DFT results

tetragonal ZrOS (P4/nmm) / DFT-r2SCAN / cell length a 3.601 angstrom / c lattice constant 6.376 angstrom
δ-Pd2Al3 (P-3m1) / DFT-PBEsol / density of states within about 0.4 eV of the Fermi energy 0.237 states/eV per atom
L12 TiIr₃ / DFT-PBEsol / mean atomic volume 14 Å^3/atom; vs experimental value: volume = 14.36 Å³/atom (diffraction)
YCoGa (P31m), Al substituting for Ga, 1 in 9 / DFT-r2SCAN (remark: doubtful: the cells may differ in a second way, such as a distortion that only some of them made, so their differences needn't come from the stated change) / density of states within about 0.4 eV of the Fermi energy 0.758 states/eV per atom